First-principles data

Compound; Symmetry; System; Method; V/N [Å3/atom]; measured
monoclinic ordered Ga1.5Al0.5O3; Cm, #8; -1.5% equibiaxial strain in (001); SevenNet-l3i5 (machine-learned potential); 10.3; -
orthorhombic MgCd2S3; Cmc21, #36; -; GGA-PBEsol; 24.0; -
orthorhombic Ba2TiSnO6; Amm2, #38; +2.4% uniaxial deformation along [001]; PBEsol+U; 13.8; -
trigonal ordered In0.5Ga0.5Sb; P3m1, #156; -; MACE-MPA-0+D3(BJ) (machine-learned potential); 31.7; -
trigonal ordered In0.5Al0.5P; P3m1, #156; -; MS2; 22.9; -
orthorhombic TiGeO4; Pnc2, #30; -; GGA-PBEsol; 9.7; -
tetragonal Pb2Zn3P2O2; I4/mmm, #139; -1.2% uniaxial deformation along [100]; PBE+D3(BJ); 16.4; -
trigonal In3NPAs; P3m1, #156; +0.75% uniaxial deformation along [0001]; GGA-PBE; 23.8; -
monoclinic NaFeO2; C2/m, #12; -2% equibiaxial strain in (001); AM05; 10.2; unstrained NaFeO2 (Pna21): volume 13.60 Å³/atom (diffraction)
Sn2ZrPbO6; P4/mmm; -; GGA-PBE; 14.9; -
orthorhombic TiB; Pnma, #62; +3% equibiaxial strain in (100); GGA-PBE; 11.1; unstrained TiB (Pnma): volume 10.67 Å³/atom (diffraction)
PtWSe2Te2; Pm; -; r²SCAN+rVV10; 24.4; -
monoclinic AgCu2Al3O6; C2/m, #12; -; GGA-PBEsol; 10.3; -
hexagonal ordered In0.75Al0.25; P-6m2, #187; -; GGA-PBE; 24.7; -
CuAlO2; R-3m; -; GGA-PBEsol; 9.2; volume 10.04 Å³/atom (diffraction)
h-ScN; P63/mmc, #194; -; SevenNet-l3i5 (machine-learned potential); 13.6; ScN (Fm-3m): volume 11.39 Å³/atom (diffraction)
KI; Cmcm; -; DFT-LDA; 36.3; KI (Fm-3m): volume 43.78 Å³/atom (diffraction)
trigonal MgZn2O3; P3m1, #156; +0.75% equibiaxial strain in (0001); rigid-ion Morse (force field); 11.8; -
La2InAl2Sb; Imm2; -3% biaxial strain in the (001) plane; GGA-PBE; 26.3; -
cubic TaC; F-43m, #216; -; PET-MAD-S 1.6 (machine-learned potential); 14.0; TaC (Fm-3m): volume 11.04 Å³/atom (diffraction)
orthorhombic NbMo; Cmmm, #65; -2% equibiaxial strain in (001); GGA-PBE; 16.4; -
WS3; P6/mmm; at 1 GPa; GFN1-xTB (tight binding); 27.3; -
monoclinic Co3NiSi8; C2/m, #12; -0.5% uniaxial deformation along [010]; GGA-PBEsol; 12.5; -
orthorhombic ordered W0.25Mo0.75C; Imm2, #44; -; GGA-PBEsol; 10.2; -